According to HISS, Mo<sub>2</sub>PtTi<sub>3</sub> [P4/mmm, No. 123] has a density of states within about 0.2 eV of the Fermi level of 0.808 states/eV per atom. According to rev-vdW-DF2, titanium trisulfide [Cmcm, No. 63] (remark: doubtful: it includes the strain energy of another functional's geometry) has a formation energy of -1.17 eV/atom. At the DFT-r2SCAN level, SrCuO2 [Cmcm] (-1% biaxial strain in the (010) plane) (remark: doubtful: a missing or small moment may come from starting with too little spin, or none) shows a density of states within about 0.2 eV of the Fermi level of 0.169 states/eV per atom. At the PET-OMAD-S (machine-learned potential) level, ordered SrS<sub>0.5</sub>Te<sub>0.5</sub> [R-3m, No. 166] shows a volume of 31.0 Å³/atom. At the PET-MAD-S 1.6 (machine-learned potential) level, Pb<sub>6</sub>S<sub>5</sub>Se [C2/m, No. 12] (remark: without LO-TO splitting) shows a highest zone-center phonon of 223 cm-1. At the DFT (LDA) level, CaCl<sub>2</sub>I<sub>2</sub>Rb<sub>2</sub> [I4/mmm, No. 139] (+2% biaxial strain parallel to (001)) shows a lowest optical phonon at the zone centre (negative if imaginary) of 31.77 cm⁻¹, a mean electronic relative permittivity of 3.162, a long-wavelength refractive index (mean over directions) of 1.778 and a birefringence (extraordinary less ordinary index) of 0.052. At the DFT-HSE06 level, CoRu<sub>5</sub>Ta<sub>2</sub> [I4/mmm, No. 139] shows a longitudinal speed of sound in a polycrystal of 5.972 km/s, a transverse speed of sound in a polycrystal of 3.188 km/s and an elastic Debye temperature of 440.8 K. According to DFT-r2SCAN, CsNa2TlCl4 [P2/m] has a static dielectric constant of 13.2. At the MACE-MPA-0+D3(BJ) (machine-learned potential) level, Zn2GeTe4 [I-42m] shows a formation energy of -0.20 eV/atom. At the OFR2 level, AgAuInPd [P4<sub>2</sub>/mmc, No. 131] shows a formation energy of -0.28 eV/atom. At the DFT-HSE06 level, C<sub>9</sub>Ge<sub>7</sub> [P3m1, No. 156] shows a theoretical smallest direct gap of 0.243 eV. At the DFT-r2SCAN level, ordered Ge<sub>0.5</sub>Si<sub>0.5</sub>O<sub>2</sub> [Cmmm, No. 65] (-2% biaxial strain parallel to (001)) shows a longest distance from Ge to its first shell of neighbours of 1.871 Å and a strain normal to the (001) plane of 1.211 %. According to MACE-MPA-0 (machine-learned potential), AgGaSeTe [Cc, No. 9] (at 1.5 GPa) (remark: without LO-TO splitting) has a highest zone-center phonon of 219 cm-1. According to EAM (force field), Ag<sub>3</sub>CuTi<sub>2</sub> [P-6m2, No. 187] (-0.75% biaxial strain parallel to (11-20)) has a volume of 16.9 Å³/atom. At the PET-OMAD-S (machine-learned potential) level, AuCdCuSnTe<sub>4</sub> [I-4, No. 82] shows a volume of 31.0 Å³/atom. According to DFT-HSE06, AsBaMn<sub>2</sub>Sb [I4mm, No. 107] (remark: not the ground state; doubtful: it relaxed to a cell whose proportions differ from the given one's by over 8%) has a density of states within about 0.2 eV of the Fermi level of 0.134 states/eV per atom, a spin polarisation near the Fermi level of -9.77 %, a shear modulus (Hill average) of 18.31 GPa, a Young's modulus (Hill average) of 47.49 GPa, an elastic constant C11 of 90.07 GPa and an elastic constant C12 of 15.10 GPa. At the DFT (LDA) level, AlAs<sub>5</sub>BGa<sub>3</sub> [R3m, No. 160] (using the Ga<sub>3</sub>AlBP<sub>5</sub> cell parameters) shows a theoretical smallest direct gap of 0.301 eV. According to rSCAN, CdLi<sub>2</sub>Se<sub>4</sub>Si [I-42m, No. 121] has a hole mass (harmonic mean over directions) of 1.281 m_e. At the DFT-HSE06 level, BaSn<sub>2</sub>SrZn<sub>2</sub> [P-3m1, No. 164] (remark: doubtful: the k-mesh, or the interpolation on it, may be too coarse) shows a density of states within about 0.2 eV of the Fermi level of 0.149 states/eV per atom. According to DFT-PBEsol, AsF<sub>6</sub>InV [P3, No. 143] (using the VInSbF<sub>6</sub> cell parameters) (remark: without LO-TO splitting) has a highest zone-center phonon of 484 cm-1. At the DFT-PBEsol level, HfO<sub>8</sub>SiZr<sub>2</sub> [P-42m, No. 111] (using the HfZr<sub>2</sub>TiO<sub>8</sub> cell parameters) shows a lowest optical phonon at the zone centre (negative if imaginary) of 87.85 cm⁻¹, a mean electronic relative permittivity of 5.026, a long-wavelength refractive index (mean over directions) of 2.242 and a birefringence (extraordinary less ordinary index) of -0.010. At the DFT (LDA) level, Mg3La3Zn2Al [P-62m] shows a density of states within about 0.2 eV of the Fermi level of 0.806 states/eV per atom. According to HISS, AgAsSr<sub>4</sub> [P2/m, No. 10] has a density of states within about 0.2 eV of the Fermi level of 0.401 states/eV per atom. According to GFN1-xTB (tight binding), ordered Ga<sub>0.8</sub>Al<sub>0.2</sub>N [I-4m2, No. 119] has a volume of 12.8 Å³/atom. At the DFT-r2SCAN level, zircon-type LuPO4 [I41/amd] (+3% uniaxial strain along [001]) shows a theoretical band gap of 6.69 eV. In the lab, unstrained LuPO4 (I41/amd) shows a band gap of 8.27 eV (approximate value). At the PET-OMAD-S (machine-learned potential) level, Ga<sub>2</sub>In<sub>3</sub>P<sub>4</sub>Sb [R3m, No. 160] (+0.8% biaxial strain parallel to (0001)) shows a volume of 25.1 Å³/atom. According to DFT-r2SCAN, Mo<sub>3</sub>NbTa<sub>2</sub> [P4/mmm, No. 123] has a volume of 16.6 Å³/atom. At the DFT-PBEsol level, zinc silicate-III [Pnma, No. 62] (+0.5% biaxial strain parallel to (010)) shows a volume of 12.5 Å³/atom. Measurements on unstrained Zn2SiO4 (R-3) find a volume of 12.52 Å³/atom (diffraction). According to PBEsol+SOC, FeGePdRh [F-43m, No. 216] has a magnetic moment of 0.81 μB/atom. According to r2SCAN+SOC, AlSi<sub>3</sub>Sr<sub>2</sub> [P-6m2, No. 187] has a formation energy of -0.42 eV/atom. According to DFT-r2SCAN, Li2CdSnSe2Te2 [C2] (remark: without LO-TO splitting) has a highest zone-center phonon of 346 cm-1. At the DFT-PBEsol level, Ge<sub>2</sub>S<sub>2</sub>SnTe [Cm, No. 8] shows a volume of 23.0 Å³/atom.